Computed values

hexagonal close-packed W; DFT (PBE) (remark: doubtful); average vF: 5.099 10⁵ m/s
SrPbTi2O6 (P4/mmm), -0.75% biaxial strain in the (001) plane; revTPSS (remark: doubtful); electron effective mass m*: 0.62 m_e
LiSrMn2F8 (I422); PBE+U; net magnetization: 0.00 μB/atom
MoWAsP (Pmm2, No. 25), under uniaxial strain of +4.5% in the [010] direction, other dimensions fixed; PET-OMat-S (machine-learned potential); elastic strain energy: 36.88 meV atom⁻¹; σ (uniaxial, tension positive): 15.61 GPa
SiGe₃N₄O₂ (P1, No. 1); PBE0@PBE; calculated minimum direct band gap: 5.354 eV
Li2TaNbO6 (P4/m), at 2 GPa; DFT (PBE); calculated minimum direct band gap: 2.247 eV
tantalum niobium oxide TaNbO₅ (Pm, No. 6); DFT (PBEsol) (remark: doubtful: it includes the strain energy of another functional's geometry); ΔHf: -2.77 eV per atom
indium gallium aluminum phosphide InGa₂AlP₄ (Cm, No. 8); GW (G0W0 from PBE); calculated VBM–CBM gap: 1.95 eV
monoclinic ZrO2 (P21/c), +1.6% biaxial strain in the (010) plane; DFT (PBEsol) (remark: doubtful); mh* (harmonic average over directions): 2.607 m_e
intermetallic WNb₂ (P3̄m1, No. 164); DFT-LDA (remark: without LO-TO splitting); top zone-centre optical mode: 226 cm^-1
wurtzite ZnTe (P63mc); DFT-LDA; volume per atom: 27.0 Å3/atom [experiment: volume 27.59 Å³/atom (diffraction)]
cadmium phosphide CdP₂ (I4₁22, No. 98); HSE06@PBE; calculated minimum direct band gap: 2.128 eV [experiment: CdP2 (P43212): band gap 2.06 eV (single crystal, 300 K)]
W₂S₃Te (P3m1, No. 156); revPBE; calculated minimum direct band gap: 1.076 eV
alpha-Ti (P6₃/mmc, No. 194); DFT (PBE); electronic DOS in a window of about ±0.2 eV centered on the Fermi energy: 1.083 states/eV per atom; average vF: 2.581 10⁵ m/s
ZrSSe, free-standing 2D crystal; revPBE; electron affinity χ: 5.07 eV
intermetallic CoAg₃Cu₂Sn₆ (P3̄m1, No. 164); MACE-MPA-0 (machine-learned potential); K0: 63 GPa